crystal, space group, case, measured, method, remark, result
Mg2Fe2Ge2N, C2/m, +1.5% biaxial strain in the (010) plane, -, PBEsol, -, N(E) within ~0.2 eV of EF 0.543 states/eV per atom
VMoSi, Pnma, -, -, HSEsol+SOC, -, N(E) within ~0.4 eV of EF 0.480 states/eV per atom
TeOI2, P21/c, external pressure of 1 GPa, -, CAM-B3LYP, -, calculated minimum direct band gap 3.856 eV
Mg3Be2Se4Te, Imm2, -, -, PET-OMAD-S (machine-learned potential), -, G_Hill 20.96 GPa; Young's modulus E in the Hill approximation 55.07 GPa; Poisson's ratio from the Hill-averaged bulk and shear moduli 0.314; longitudinal wave velocity of the polycrystalline aggregate 4.466 km/s; polycrystalline transverse sound velocity 2.328 km/s; θD from the mean sound velocity 272.9 K
Pd2Ir, I4/mmm, external pressure of 12 GPa, -, WC, -, N(E) within ~0.2 eV of EF 1.686 states/eV per atom; ⟨vF⟩ 3.373 10⁵ m/s
Pt8Sc2P, P4/mmm, -, -, TPSS, -, N(E) within ~0.4 eV of EF 0.386 states/eV per atom
Ga2Mg5La, Immm, -, -, r2SCAN, -, enthalpy of formation -0.30 eV/atom
dicobalt boride, P63/mmc, -, "Co2B (I4/mcm): ordered moment = 0.764 μB (for Co, saturation magnetization)", r2SCAN, -, stiffness matrix element C13 174.2 GPa; stiffness matrix element C33 454.7 GPa; stiffness matrix element C44 147.5 GPa; largest atomic spin magnetic moment 1.384 μ_B; Poisson's ratio from the Hill-averaged bulk and shear moduli 0.289; longitudinal wave velocity of the polycrystalline aggregate 7.068 km/s
Li2SrSe2, I41/amd, -, -, HSE06, -, cell volume per atom 25.6 Å³/atom
GaAl6ScN8, P3m1, uniaxial strain ε = +3.6% along [0001], -, MN15-L, -, onset energy of strong light absorption (abs. coeff. 10/μm) 4.227 eV; reflectivity at 589 nm 14.18 %; refractive index at a wavelength of 589 nm 2.208; k at 589 nm 0.000; refractive index at a wavelength of 193 nm 2.572; k at 193 nm 0.760
Mo4Te7Se, Cm, (100)-plane biaxial strain: -2.4%, -, HSE06@PBE, -, calculated minimum direct band gap 1.195 eV
RuBa3O5, Immm, -, -, MS-PBEl, doubtful: it includes the strain energy of another functional's geometry, enthalpy of formation -2.10 eV/atom